DFT results

cesium scandium manganese chloride (CsScMnCl₆) (space group P312); revPBE0; theoretical band gap 5.52 eV
Be₄S₃O (space group Amm2); r2SCAN; theoretical band gap 2.91 eV
ZnSiPSb (space group Cc); HSE06; theoretical band gap 1.46 eV
AuPd (space group P3m1); PBEsol; theoretical band gap 0.00 eV
lithium copper gallium selenide (LiCuGa₂Se₄) (space group I4̄2m); HSE06; theoretical band gap 1.60 eV
cotunnite (PbCl₂) (space group Pnma), at 8 gigapascals; DD-r²SCANH; theoretical band gap 4.96 eV [measured: PbCl2 (Pnma): band gap 4.86 eV (probably a direct gap, at an unstated temperature, from optical spectra, on microcrystals embedded in NaCl)]
HfPdPtAu intermetallic (space group F222); AM05; theoretical band gap 0.00 eV
gamma-InSe (space group R3m), at 4.5 GPa; r²SCAN+D4; theoretical band gap 0.99 eV [measured: InSe (γ, R3m) at ambient pressure: band gap 1.25 eV (single crystal, 298 K, PL peak energy, exfoliated multilayer flake about 20 nm thick, photoluminescence)]
ordered Li₃As₀.₅P₀.₅ (space group P6̄m2), 1/1 superlattice; PBEsol+D3+SOC; theoretical band gap 0.44 eV
Pb₆S₅Te (space group C2/m); HSE06; theoretical band gap 0.91 eV
CoPt2NiAl4 (space group Cmmm); HISS+SOC; theoretical band gap 0.00 eV
C (space group Fd3̄m); PBEsol; theoretical band gap 4.03 eV [measured: band gap 5.48 eV (diamond, CVD)]
ordered RuGa₀.₅Al₀.₅ (space group P4/mmm); HSE06; theoretical band gap 0.00 eV
weberite Sr₂Sb₂O₇, -2.4% (001) biaxial strain, out-of-plane dimension fixed; r²SCAN+D4; theoretical band gap 2.72 eV [measured: unstrained Sr2Sb2O7 (Imma): band gap 3.86 eV]
LiPF₆ (space group Fm3̄m); r²SCAN+SOC; theoretical band gap 8.85 eV
Ca₂AsPS₆ (space group R3); HSE06+D3; theoretical band gap 3.47 eV
SnZrSi₂O₇ (space group C2); B3LYP; theoretical band gap 4.70 eV
silver aluminum selenide (AgAlSe₂) (space group P4₂/m); mBJ; theoretical band gap 3.30 eV [measured: AgAlSe2 (I-42d): band gap 2.7 eV (powder, diffuse reflectance)]
ordered Mg₀.₂₅Cd₀.₅Zn₀.₂₅S (space group Pmm2); DD-r²SCANH; theoretical band gap 3.49 eV
rubidium magnesium antimonide (RbMg₄Sb₃) (space group P4/mmm), at 2 gigapascals; HISS+SOC; theoretical band gap 1.21 eV
HfSnO4 (space group Pmmm); PBEsol; theoretical band gap 1.98 eV
rubidium magnesium arsenide (RbMg₄As₃) (space group P4/mmm); HSE06; theoretical band gap 1.72 eV
MgTe (space group F-43m), -0.8% biaxial strain in the (001) plane; mBJ; theoretical band gap 3.49 eV [measured: unstrained MgTe (F-43m): band gap 3.5 eV (quoted in the Experimental column of Table 1)]
ordered Cd₀.₂Mg₀.₄Zn₀.₄Se (space group R3m); PBEsol; theoretical band gap 1.19 eV
ordered SnWS₁.₅Se₂.₅ (space group Pm); HSE06; theoretical band gap 0.00 eV
RbMgAs₃O₆ (space group R3); PBEsol; theoretical band gap 3.62 eV
ordered In₀.₅Ga₀.₅P (space group R3m); PBEsol; theoretical band gap 0.74 eV [measured: In0.5Ga0.5P (phase not stated): band gap 1.83 eV (p-type)]
CuNO₃ (space group R3̄c); DD-RSH-CAM; theoretical band gap 3.56 eV
scandium zirconium oxide (ScZr₃O) (space group Pm3̄m); OFR2; theoretical band gap 0.00 eV
silver mercury aluminum selenide (AgHg₂AlSe₄) (space group I4̄2m); r2SCAN; theoretical band gap 0.43 eV
GaAl₄N₃As₂ (space group R3m); HSE06; theoretical band gap 0.00 eV
bismuth telluride (BiTe) (space group Fm3̄m); HSE06; theoretical band gap 0.00 eV